Calculated properties

Crystal	Symmetry	System	Functional	Remark	Result	expt.
cubic perovskite strontium titanium trioxide	-	uniaxially strained by +2.4% along [111], zero transverse strain	DFT-LDA	-	lowest zone-center optical phonon frequency (negative if imaginary) -103.1 cm-1; average high-frequency dielectric constant 6.440	unstrained SrTiO3 (Pm-3m): electronic permittivity 5.8 (powder, infrared reflectivity fit)
InNaO	P-42m	-	DFT (PBEsol)	-	lowest zone-center optical phonon frequency (negative if imaginary) -138.6 cm-1	-
tiemannite (mercury(II) selenide)	-	(111) in-plane biaxial strain of +2.4%, no out-of-plane cell relaxation	DFT (PBE)	-	lowest zone-center optical phonon frequency (negative if imaginary) 94.22 cm-1	-
ordered VGe0.5Sn0.5	No. 156	-	PET-OMat-S (machine-learned potential)	-	lowest zone-center optical phonon frequency (negative if imaginary) 142.5 cm-1	-
PdNiSn2	No. 164	-	SevenNet-0 (machine-learned potential)	-	lowest zone-center optical phonon frequency (negative if imaginary) 93.14 cm-1	-
elemental rhodium	No. 194	-	GFN1-xTB (tight binding)	-	lowest zone-center optical phonon frequency (negative if imaginary) 64.98 cm-1	-
tungsten(IV) sulfide	-	two-dimensional structure, biaxially strained in plane by +2%	Stillinger-Weber (force field)	-	lowest zone-center optical phonon frequency (negative if imaginary) 276.0 cm-1	-
ordered Sn0.25Si0.25Ge0.5	No. 156	+1.2% [11-20] uniaxial strain	PET-MAD-S 1.6+D3(BJ) (machine-learned potential)	-	lowest zone-center optical phonon frequency (negative if imaginary) 41.93 cm-1	-
Na2LiScF6	No. 225	-	PET-MAD-S 1.6 (machine-learned potential)	-	lowest zone-center optical phonon frequency (negative if imaginary) -132.9 cm-1	-
ZrSnS4	-	two-dimensional structure, uniaxial strain εyy = +2%, y in-plane and ⊥ shortest lattice vector	DFT (PBEsol)	-	lowest zone-center optical phonon frequency (negative if imaginary) 22.05 cm-1	-
Na3AgO	No. 221	-	DFT (PBEsol)	-	lowest zone-center optical phonon frequency (negative if imaginary) 86.51 cm-1; optical birefringence (extraordinary minus ordinary) 0.000	-
TiVSi4	No. 38	-	PET-OMat-S (machine-learned potential)	-	lowest zone-center optical phonon frequency (negative if imaginary) 174.8 cm-1	-
δ-tungsten mononitride	No. 187	+1.2% [1-100] uniaxial strain	PET-MAD-S 1.6 (machine-learned potential)	-	lowest zone-center optical phonon frequency (negative if imaginary) 398.5 cm-1	-
alpha-lithium metagallate	No. 166	-	DFT (PBEsol)	-	lowest zone-center optical phonon frequency (negative if imaginary) 218.0 cm-1; average high-frequency dielectric constant 3.735; isotropically averaged refractive index n(λ → ∞) 1.933; optical birefringence (extraordinary minus ordinary) -0.156	LiGaO2 (Pna21): electronic permittivity 3.027 (along a, ellipsometry), refractive index 1.7852 (single crystal, at 470 nm, greatest principal value)
KBiTe2	No. 166	(0001) in-plane biaxial strain of +1.6%, no out-of-plane cell relaxation	r2SCAN meta-GGA	-	lowest zone-center optical phonon frequency (negative if imaginary) 52.66 cm-1; average high-frequency dielectric constant 10.16; isotropically averaged refractive index n(λ → ∞) 3.188	-
PbAl2TiO6	No. 121	-	MACE-MPA-0 (machine-learned potential)	-	lowest zone-center optical phonon frequency (negative if imaginary) -308.9 cm-1	-
CaGeS2	No. 166	-	SevenNet-0 (machine-learned potential)	-	lowest zone-center optical phonon frequency (negative if imaginary) -108.4 cm-1	-
ordered Hg0.5Zn0.5S	No. 156	-	DFT (PBE)	-	lowest zone-center optical phonon frequency (negative if imaginary) 38.44 cm-1	-
In2WO6	No. 136	(001) in-plane biaxial strain of +2%, no out-of-plane cell relaxation	PET-MAD-S 1.6 (machine-learned potential)	-	lowest zone-center optical phonon frequency (negative if imaginary) 62.10 cm-1	-
CaZnTe2	No. 166	-	PET-OMat-S (machine-learned potential)	-	lowest zone-center optical phonon frequency (negative if imaginary) 50.52 cm-1	-
PtAgSn2	No. 164	-	PET-OMat-S (machine-learned potential)	-	lowest zone-center optical phonon frequency (negative if imaginary) 60.66 cm-1	-
ordered AlAs0.75Sb0.25	No. 25	-	DFT-LDA	-	lowest zone-center optical phonon frequency (negative if imaginary) 68.63 cm-1	-
CdMg4S3Se2	R3m	-	r2SCAN meta-GGA	-	lowest zone-center optical phonon frequency (negative if imaginary) 35.84 cm-1; average high-frequency dielectric constant 4.270; isotropically averaged refractive index n(λ → ∞) 2.067; optical birefringence (extraordinary minus ordinary) -0.002	-
C	-	sheet, -3% uniaxial strain along a shortest lattice vector	DFT-LDA	-	lowest zone-center optical phonon frequency (negative if imaginary) 889.2 cm-1	-
PbZnTe2	P-4m2	-	DFT (PBEsol)	-	lowest zone-center optical phonon frequency (negative if imaginary) 33.03 cm-1	-
LiAg3Cl4	No. 12	-	GFN1-xTB (tight binding)	doubtful: it relaxed to a cell whose proportions differ from the given one's by over 8%	lowest zone-center optical phonon frequency (negative if imaginary) 40.27 cm-1	-
KLaZr2O6	No. 121	-	SevenNet-l3i5 (machine-learned potential)	-	lowest zone-center optical phonon frequency (negative if imaginary) -105.5 cm-1	-
ordered MgS0.5Te0.5	No. 156	+1% (0001) biaxial strain	DFT (PBEsol)	-	lowest zone-center optical phonon frequency (negative if imaginary) 29.47 cm-1; average high-frequency dielectric constant 5.080; isotropically averaged refractive index n(λ → ∞) 2.254	-
LaMn4Zn8	No. 139	-	PET-OMat-S (machine-learned potential)	-	lowest zone-center optical phonon frequency (negative if imaginary) 91.50 cm-1	-
HfNbN2	No. 187	-	r2SCAN meta-GGA	-	lowest zone-center optical phonon frequency (negative if imaginary) 133.7 cm-1	-
RbO4Cl	No. 216	in the unit cell of CsO4Cl	PBEsol+D3(BJ)	-	lowest zone-center optical phonon frequency (negative if imaginary) -44.04 cm-1	-
CdPb3TeSe3	No. 8	in the unit cell of Pb3GeTeSe3	DFT (PBE)	-	lowest zone-center optical phonon frequency (negative if imaginary) 23.65 cm-1	-